{"formula": "C15 LaPt2", "sg": "Fd-3m", "xc": "PET-OMat-S (machine-learned potential)", "mean atomic volume [A^3/atom]": 20.2, "experimental value": "volume 19.58 Å³/atom (diffraction)"}
{"formula": "CTaTiW", "sg": "P-6m2", "xc": "PET-OMAD-S (machine-learned potential)", "lowest optical-branch frequency at the BZ center (negative for an imaginary mode) [cm-1]": -41.79}
{"formula": "rock-salt CNb", "sg": "Fm-3m", "case": "pressurized to 5 GPa", "xc": "GGA-PBEsol", "mean atomic volume [A^3/atom]": 10.8, "experimental value": "CNb (Fm-3m) at ambient pressure: volume 11.16 Å³/atom (diffraction)"}
{"formula": "AuGeSc", "sg": "P6_3mc", "xc": "GGA-PBEsol", "E_form [eV atom⁻¹]": -0.80}